First-principles data

formula  space group  measured  method  result
cubic Laves phase NbCr2  -  a = 6.991 Å (polycrystal, powder X-ray diffraction)  DFT-PBEsol  unit-cell parameter a 6.870 Å
ThMn12-type titanium beryllide  -  a = 7.35, c = 4.19 Å (powder diffraction)  r2SCANh  unit-cell parameter a 7.327 Å; c-axis length 4.131 Å
CsErZnTe3  #63  a = 4.36, b = 16.706, c = 11.534 Å (153 K, diffraction, on the paper's own axes)  optB86b-vdW  unit-cell parameter a 4.354 Å; b lattice parameter 16.703 Å; c-axis length 11.525 Å
MgCu2-type lanthanum dialuminide  -  a = 8.148 Å (X-ray diffraction)  DFT-PBEsol  unit-cell parameter a 8.060 Å
lead sesquioxide (Pb2O3)  #14  -  BLYP  unit-cell parameter a 7.822 Å; b lattice parameter 5.865 Å; c-axis length 8.104 Å; unit-cell angle β 112.24 degrees
rhenium monosilicide (ReSi)  #198  a = 4.774 Å (FeSi type)  r2SCAN0  unit-cell parameter a 4.736 Å
orthorhombic perovskite samarium orthoferrite  -  a = 5.599 Å (301 K, synchrotron powder XRD, on the paper's own axes)  DFT-PBEsol  unit-cell parameter a 5.631 Å; b lattice parameter 7.608 Å; c-axis length 5.312 Å
Er  P63/mmc  a = 3.56 Å (hexagonal)  LAK  unit-cell parameter a 3.602 Å; c-axis length 5.820 Å
ZnCr2O4  Fd-3m  a = 8.327 Å (spinel, X-ray diffraction)  vdW-DF3-opt2  unit-cell parameter a 8.316 Å
MnWO4  P2/c  a = 4.823, b = 5.753, c = 4.992 Å (monoclinic wolframite, 1.5 K, diffraction, on the paper's own axes)  vdW-DF3-opt2  unit-cell parameter a 4.728 Å; b lattice parameter 5.727 Å; c-axis length 4.991 Å; unit-cell angle β 91.02 degrees
niobium tin carbide MAX phase  #194  a = 3.239, c = 13.87 Å (211 MAX phase, hexagonal, powder, 300 K, synchrotron XRD)  DFT-PBE  unit-cell parameter a 3.264 Å; c-axis length 13.913 Å
Er2CdS4 spinel  -  a = 11.1 Å (spinel)  LAK  unit-cell parameter a 11.260 Å
δ-tantalum mononitride  #225  a = 4.344 Å (NaCl type)  OFR2  unit-cell parameter a 4.388 Å
UO2  Fm-3m  a = 5.48 Å (fluorite, X-ray diffraction)  r2SCAN+rVV10  unit-cell parameter a 5.451 Å
chromium germanium carbide MAX phase  #194  a = 2.955, c = 12.107 Å (powder XRD)  optB88-vdW  unit-cell parameter a 2.958 Å; c-axis length 11.935 Å
almandine garnet Fe3Al2Si3O12  -  a = 11.526 Å (almandine)  optB88-vdW  unit-cell parameter a 11.596 Å
AlN  F-43m  a = 4.38 Å (zincblende, 298 K)  optB86b-vdW  unit-cell parameter a 4.390 Å
boron subphosphide (B6P)  #166  a = 5.984, c = 11.85 Å (rhombohedral)  HSE06+D3  unit-cell parameter a 5.928 Å; c-axis length 11.698 Å
beta-triniobium octabromide  -  a = 7.08, c = 38.975 Å (β)  r2SCAN+rVV10  unit-cell parameter a 7.087 Å; c-axis length 39.099 Å
YNiSb  F-43m  a = 6.312 Å (diffraction)  r2SCAN+rVV10  unit-cell parameter a 6.306 Å
KNb3O8  Cmcm  a = 3.799, b = 21.16, c = 8.903 Å (diffraction, on the paper's own axes)  AM05  unit-cell parameter a 3.793 Å; b lattice parameter 21.502 Å; c-axis length 8.983 Å
AuIn2  #225  a = 6.52 Å (fluorite, 298 K)  r2SCAN+D4  unit-cell parameter a 6.543 Å
Cu2SnS3  Cc  a = 6.65, b = 11.53, c = 6.66 Å (powder, on the paper's own axes)  rev-vdW-DF2  unit-cell parameter a 6.671 Å; b lattice parameter 11.552 Å; c-axis length 6.702 Å; unit-cell angle β 109.67 degrees
B2 NiGa  Pm-3m  a = 2.896 Å  AM05  unit-cell parameter a 2.871 Å
tetragonal spinel lithium zinc niobate  #95  a = 6.098 Å (tetragonally distorted spinel)  DFT-PBEsol  unit-cell parameter a 6.060 Å; c-axis length 8.342 Å
tetragonal PTO  -  a = 3.902, c = 4.156 Å (tetragonal perovskite, single crystal, 298 K, neutron diffraction)  revPBE+D3  unit-cell parameter a 3.888 Å; c-axis length 4.251 Å
CeRh3  Pm-3m  a = 4.012 Å (Cu3Au type)  revPBE+D3  unit-cell parameter a 3.992 Å
terbium tetraboride (TbB4)  #127  a = 7.118, c = 4.029 Å (tetragonal)  BEEF-vdW  unit-cell parameter a 7.113 Å; c-axis length 4.031 Å
D023 ZrAl3  I4/mmm  a = 4.014, c = 17.315 Å (powder X-ray diffraction)  r2SCANh  unit-cell parameter a 3.996 Å; c-axis length 17.198 Å
BaHgSe2  #26  a = 4.358, b = 14.881, c = 7.59 Å (153 K, diffraction, on the paper's own axes)  optB86b-vdW  unit-cell parameter a 4.379 Å; b lattice parameter 14.904 Å; c-axis length 7.600 Å
D03 Fe3Ga  #225  a = 5.812 Å  DFT (LDA)  unit-cell parameter a 5.594 Å
alpha-strontium  -  a = 6.09 Å (fcc, 293 K)  r2SCAN+D4  unit-cell parameter a 6.097 Å